Na2MoF6 (P-31m) by HSE => calculated largest Eg near the Fermi energy 4.018 eV, calculated energy of the lowest unoccupied state relative to the highest occupied state 2.260 eV, highest spin magnetic moment among all atomic sites 1.306 μ_B
Li7TaO6 (R3), cobalt dopant on a lithium site (Co_Li) (site 1 of 3), 1 in every 14 substituted by HSE (remark: doubtful: it includes the strain energy of another functional's geometry) => substitutional energy 2.69 eV
Y3C2 (R-3m) by SevenNet-l3i5 (machine-learned potential) (remark: without LO-TO splitting) => top zone-centre optical mode 456 cm⁻¹
NiCuAl3, (11-20) surface slab, approx. thickness 8 Å, In instead of the outermost Al by GGA-PBEsol => vacuum work function 4.22 eV
Mg3RhPt2 (P-3m1), (10-10)-oriented surface, t_film = 7.6 Å by HSE (remark: doubtful: it includes the strain energy of another functional's geometry) => surface energy σ 1.85 J/m²
InBi4Te7 (P-3m1), tungsten dopant on a bismuth site (W_Bi) (site 1 of 2), dopant: W, 25% by r²SCAN-L => average DOS within approximately ±0.4 eV of the Fermi level 0.449 states/eV per atom
Li2Ba2ZrS5 (C2/m), (010)-oriented surface, t_film = 8.0 Å by rVV10 => valence band maximum below the vacuum level 4.99 eV
MgZn2O3 (P-3m1), (11-20)-oriented surface, t_film = 6.0 Å by OFR2 (remark: doubtful: it includes the strain energy of another functional's geometry) => surface energy σ 1.80 J/m²
WMoGe2Si2 (P4/mmm), (110)-oriented surface, t_film = 9.2 Å by rev-vdW-DF2 => average DOS within approximately ±0.2 eV of the Fermi level 0.556 states/eV per atom
Zr2TiMo3N6 (P312), neutral Zr vacancy (site 1 of 2), 36-atom cell by r²SCAN+D3(BJ) => average DOS within approximately ±0.4 eV of the Fermi level 0.357 states/eV per atom
In2Te, (110) surface slab, approx. thickness 12 Å, Au instead of the outermost In by HSE => calculated Eg 0.00 eV
La6AuAg2 (P-3m1) by LDA => calculated Eg 0.00 eV
CoIn2 (I4/mcm) by GGA-PBEsol => V/N 18.3 Å³/atom; vs experiment: CoIn2 (Fddd): volume = 18.46 Å³/atom (diffraction)
Ba2Ca2SbBiS (I4mm) by mBEEF => electron effective mass m* 0.25 m_0
BaAg (Pnma), (010)-oriented surface, t_film = 7.3 Å by r²SCAN => mean nearest-neighbour distance 3.133 angstrom, slab thickness between the outermost nuclei 5.066 angstrom, minimum nearest-neighbour distance 2.859 angstrom
B2 CoGa (Pm-3m), Na substituting for Co, 1 in 16 by optPBE-vdW (remark: doubtful: it includes the strain energy of another functional's geometry) => substitutional energy 1.85 eV